- HoTaO4 in C2/c, Zr on Ho's site: the study of a defect in HSE06 (with r2SCAN's lattice and size correction) (remark: 4f levels left out) dopant donor level below the CBM (HSE06) 0.75 eV, defect acceptor charge transition level (CTL) relative to EV from the HSE06 hybrid functional 5.39 eV, distance of the deepest charge transition level from the closer band edge, calculated with HSE06 0.75 eV
- TiRhGdO5 in Pbam: r2SCAN+U (remark: the magnetic order is undecided) largest atomic magnetic moment 6.88 μ_B, net magnetization 0.00 T, energy advantage of parallel spin alignment over the best alternative arrangement -1 meV per magnetic atom
- AgCsTe(100) surface in P4/nmm, atoms: as cut: r2SCAN+rVV10 E_vac − E_VBM (semilocal DFT) 3.71 eV, electron affinity (semilocal DFT) 2.48 eV
- double perovskite TaScCa2O6: r2SCAN ρ 5.48 g/cm3, energy above the convex hull of competing phases -31 meV/atom, cohesive energy per atom 6.82 eV atom⁻¹
- AlIrZr in Pnma: HSE06 ρ 9.98 g/cm3, energy above the convex hull of competing phases -11 meV/atom
- Al3ScTe6 in P-31c: r2SCAN+rVV10 calculated energy band gap 1.75 eV
- Hf2InAsTe2 in P-3m1: r2SCAN+rVV10 B0 53 GPa
- KW4N6 in Pmm2: r2SCAN ρ 10.19 g/cm3, energy above the convex hull of competing phases 42 meV/atom, cohesive energy per atom 6.11 eV atom⁻¹, DOS(EF) 0.25 per eV per atom
- O1-nickel(IV) oxide: r2SCAN+U+rVV10 B0 85 GPa
- MgAl2O4 spinel in Fd-3m, (311) surface: r2SCAN+rVV10 (remark: may be polar) specific surface energy 2.23 J m-2; vs lab value: MgAl2O4 (spinel, Fd-3m): mean surface energy = 1.8 J/m² (surface enthalpy, average over faces, derived indirectly, oxide melt solution calorimetry)
- Ca2HgPb2SnAs2Se2 in R-3m: r2SCAN+rVV10 magnetic moment 0.00 μB/atom
- Mg45ScY12 in R3m: r2SCAN ΔHf -0.06 eV atom⁻¹
- Bi2SiS4 in Ccce: r2SCAN+rVV10 ΔHf -0.48 eV atom⁻¹
- dinickel boride (Ni2B) in Cmce, (112) surface plane, non-spin-polarized: r2SCAN electron work function 5.10 eV
- VPd3 in Pm-3m: r2SCAN V/N 14.6 Å^3/atom; vs lab value: VPd3 (I4/mmm): volume = 14.34 Å³/atom (diffraction)
- Pt4Zn5Mg3O16(001) surface in P2: r2SCAN (remark: may be polar) specific surface energy 1.66 J m-2